First-principles data

At the DFT-PBEsol level, Zr4ZnC2Sb (space group P-6m2, No. 187) shows a B0 of 128 GPa.

At the revTPSS level, antifluorite Mg2Si shows a volume per atom of 21.2 Å3/atom. Experimentally, Mg2Si (Fm-3m) has a volume of 21.22 Å³/atom (diffraction).

According to PET-OMAD-S (machine-learned potential), ZnCd4S2Se3 (space group R3m, No. 160) (+1% biaxial strain in the (0001) plane) has a volume per atom of 25.9 Å3/atom.

According to DD-r²SCANH, Cd2HgTe3 (space group Cmc2_1, No. 36) has a computed minimum direct band gap of 1.197 eV.

According to hybrid DFT (HSE06), LaYCu2S4 (space group P-3m1, No. 164) has a computed minimum direct band gap of 3.442 eV.

At the vdW-DF3-opt1 level, Ta10NbV (space group C2/m, No. 12) shows a volume per atom of 17.3 Å3/atom.

According to DFT-PBEsol, CsK3AuCl3 (space group Pm-3m, No. 221) (+1.5% biaxial strain in the (111) plane) has a strain-induced change in total energy of 0.926 meV per atom and a half-trace of the in-plane stress tensor (compression negative) of 0.278 GPa.

At the AM05 level, B3N2P (space group Imm2) (+3.6% biaxial strain in the (100) plane, other dimensions held) shows a strain-induced change in total energy of 43.12 meV per atom and a half-trace of the in-plane stress tensor (compression negative) of 23.60 GPa.

According to r²SCAN50, cubic Rb2TeI6 (on the lattice of Cs2TeI6) has a computed band gap Eg of 3.77 eV. In experiments on unstrained Rb2TeI6 (P4/mnc), the optical gap is 1.43 eV (optical).

At the DFT (LDA) level, RbAgBr2 (space group R-3m, No. 166) shows a computed minimum direct band gap of 2.094 eV.

At the DFT (r2SCAN) level, Rb2PdF5 (space group P4/mmm, No. 123) shows a ΔEf of -2.35 eV per atom.

According to PBEsol+DMFT, Ti3Co2Cu (space group P-3m1, No. 164) has a highest long-lived on-site d-electron moment in the paramagnetic (PM) phase of 0.426 Bohr magnetons, a largest instantaneous d-shell magnetic moment of 1.646 Bohr magnetons and a quasiparticle mass enhancement of 1.490.